Simulation summary

With r2SCAN, we obtain for Ga2Al4N3As3 [#8] (uniaxial [010] strain of -1%) an a of 18.70 Å, a lattice constant b of 3.498 Å, a unit-cell edge length c of 6.195 Å, a density ρ of 4.463 g cm⁻³, a mean nearest-neighbour distance of 2.060 Å and a shortest As–X distance (X in the first shell) of 2.306 Å.
Calculations on C4Br4S3 [#2] (in the C4Cl4S3 lattice) with rVV10 yield a mean nearest-neighbour distance of 1.736 Å and a mean distance between the Br site and its first-shell neighbors of 2.089 Å.
With AM05, we obtain for Na2BaPb2Te4 [#12] an orientationally averaged effective hole mass (harmonic average) of 0.249 m₀.
With DSH, we obtain for RuO4 (ruthenium tetroxide) [#15] (2 GPa) a theoretical smallest valence-to-conduction band gap at the same k-point of 5.189 eV.
With PET-OMAD-S (machine-learned potential), we obtain for tetragonal calcium titanate perovskite (+2.4% [100] uniaxial strain, lateral dimensions fixed) a strain energy per atom of 5.439 meV/atom and an axial stress under uniaxial loading (tensile positive) of 6.427 GPa.
Calculations on RuCo2NiGe2 [#156] with HSE06 yield a magnetic moment of 0.7 Bohr magnetons per atom.
With PBEsol+SOC, we obtain for MoVSeTe3 [#156] a near-Fermi-level density of states (DOS, window half-width ≈ 0.4 eV) of 0.433 states/eV per atom, a maximum local spin moment of 0.914 μB and a maximum absolute m_orb over all atomic sites of 0.003 μB.
With PBEsol, we obtain for double perovskite Sr2AlSbO6 (remark: without LO-TO splitting) a highest optical phonon frequency at Γ of 814 1/cm.
Calculations on BeCd5Se6 [#156] with SevenNet-l3i5 (machine-learned potential) yield a lowest ω_opt(Γ) (< 0 if imaginary) of 21.47 1/cm.
With LDA, we obtain for Pd8CuAuIn6 [#139] a near-Fermi-level density of states (DOS, window half-width ≈ 0.4 eV) of 0.355 states/eV per atom.
Calculations on PuRu2Si2 [Fmmm] with LDA (remark: not the ground state) yield a magnetic moment of 0.0 Bohr magnetons per atom.
As measured, unstrained WO3 (P21/c) has a density of 7.27 g/cm³ (X-ray density). As measured, unstrained WO3 (P4/ncc) has a = 5.288, c = 7.863 Å (diffraction). Calculations on α-tungsten trioxide [#130] (uniaxial [100] strain of +3.6%) with PBEsol yield a unit-cell edge length c of 7.775 Å, a density ρ of 6.841 g cm⁻³, a mean nearest-neighbour distance of 1.847 Å, a shortest W–X distance (X in the first shell) of 1.780 Å, a maximum first-shell W–neighbour separation r_max of 2.107 Å and a mean strain normal to the load axis of -1.272 %.
With PBEsol, we obtain for hexagonal ZrO [P-62m] (at 5 GPa) a near-Fermi-level density of states (DOS, window half-width ≈ 0.2 eV) of 0.048 states/eV per atom.
Calculations on ZrMnPt2 [Pmmm] (-1% biaxial strain in the (001) plane) with PBEsol (remark: not the ground state) yield a near-Fermi-level density of states (DOS, window half-width ≈ 0.4 eV) of 0.848 states/eV per atom, a maximum local spin moment of 2.567 μB, a strain energy per atom of 2.301 meV/atom and an average in-plane stress (tensile positive) of -2.419 GPa.
With SevenNet-l3i5 (machine-learned potential), we obtain for Ti3GeO [#63] a G_VRH of 66.36 GPa, a polycrystalline Young's modulus (Hill) of 176.0 GPa, a Poisson's ratio from the Hill-averaged bulk and shear moduli of 0.326, an aggregate compressional wave velocity VP of 6.663 km s⁻¹, a vt (polycrystal) of 3.384 km s⁻¹ and a Debye temperature derived from elastic moduli of 476.5 K.
With HSE06, we obtain for CsInBiH [P3m1] (-2% biaxial strain in the (0001) plane) an optical reflectance for 589 nm light of 24.51 %, an optical constant n at 589 nm of 2.880, a k at 589 nm of 0.454, an optical constant n at 193 nm of 1.184 and a k at 193 nm of 1.786.
With r2SCAN, we obtain for CuAl2-type dimolybdenum boride (biaxially strained by +1% in the (001) plane) a relative change in the (001) interplanar spacing of -0.846 %.
Calculations on Ti4O5 [#87] (biaxially strained by +1% in the (001) plane) with r2SCAN yield a near-Fermi-level density of states (DOS, window half-width ≈ 0.2 eV) of 0.463 states/eV per atom, a strain energy per atom of 2.944 meV/atom and an average in-plane stress (tensile positive) of 4.518 GPa.
Calculations on Mn2CoNi [#65] with PET-OMat-S (machine-learned potential) yield a formation energy from the elements of 0.0 eV per atom.
In experiments on YAl3B4O12 (R32), the optical gap is 7.5 eV (ultraviolet transmission cutoff). With PBEsol, we obtain for YAB (YAl3B4O12) [R32] a theoretical band gap Eg of 5.4 eV.
In the lab, unstrained TiB2 (P6/mmm) shows a shear modulus of 263 GPa (isotropic average), a C12 of 48 GPa (single crystal, dynamic resonance) and a C13 of 95.25 GPa (single crystal, 300 K). In the lab, unstrained TiB2 (hexagonal, P6/mmm) shows a Young's modulus of 530 GPa and a C11 of 671 GPa. With r2SCAN, we obtain for TiB2 (titanium diboride) [#191] (in the CrB2 lattice) a near-Fermi-level density of states (DOS, window half-width ≈ 0.2 eV) of 0.108 states/eV per atom, a G_VRH of 330.1 GPa, a polycrystalline Young's modulus (Hill) of 755.2 GPa, a C11 of 826.5 GPa, a C12 of 101.5 GPa and a C13 of 178.7 GPa.
With MACE-MPA-0 (machine-learned potential), we obtain for In3O [R-3c] a formation energy from the elements of -0.4 eV per atom.
When MoS2 (R3m) is measured, the volume is 17.73 Å³/atom (diffraction). Calculations on MoS2 (molybdenum disulfide) [#187] with rev-vdW-DF2 yield an atomic volume of 20 Å3/atom.
With r2SCAN, we obtain for Ag5Al [#65] a theoretical band gap Eg of 0.0 eV.